Computed values

With DFT (PBEsol), we obtain for AlCu [P4/mmm] (-0.75% uniaxial strain along [110]) a volume of 13.0 A^3/atom. Experimentally, unstrained AlCu (C2/m) has a volume of 14.03 Å³/atom (diffraction).
With PBE+U, we obtain for Cr6GdSn6 [Cmmm] a volume of 19.0 A^3/atom.
Calculations on Pb4Se4SnTe [R3m] (-1.5% biaxial strain in the (0001) plane) with rev-vdW-DF2 yield a volume of 29.5 A^3/atom.
Calculations on C5Hf4W [R-3m] (+0.8% uniaxial strain along [0001]) with DFT (PBE) yield a volume of 11.9 A^3/atom.
With DFT (PBE), we obtain for SnGeTe2 [P4/mmm] (+1% biaxial strain in the (100) plane) a volume of 31.1 A^3/atom.
Calculations on ordered In0.75Al0.25As [Cc] with PET-OMAD-S (machine-learned potential) yield a volume of 26.8 A^3/atom.
Calculations on AlAs4Ga2In [Cm] (-1.5% uniaxial strain along [001]) with DFT-LDA yield a volume of 23.3 A^3/atom.
Calculations on 6H-carborundum (started as P63mc) with PBE+D3 yield a volume of 10.4 A^3/atom. In experiments on it, the volume is 10.36 Å³/atom (6-layer polytype, diffraction).
Calculations on titanium(IV) oxide (TiO2) [Fd-3m] (-0.75% biaxial strain in the (110) plane) with PET-OMAD-S (machine-learned potential) yield a volume of 24.0 A^3/atom. When unstrained TiO2 (P42/mnm) is measured, the volume is 10.41 Å³/atom (diffraction).
With DFT-LDA, we obtain for D022 VAl3 [I4/mmm] a volume of 14.1 A^3/atom.
Calculations on O5SbTa [I4mm] (at 5 GPa) with DFT (PBEsol) yield a volume of 17.8 A^3/atom.
With r²SCAN+rVV10, we obtain for Bi2GeS2Te2 [I-4m2] (at 6 GPa) a volume of 26.8 A^3/atom.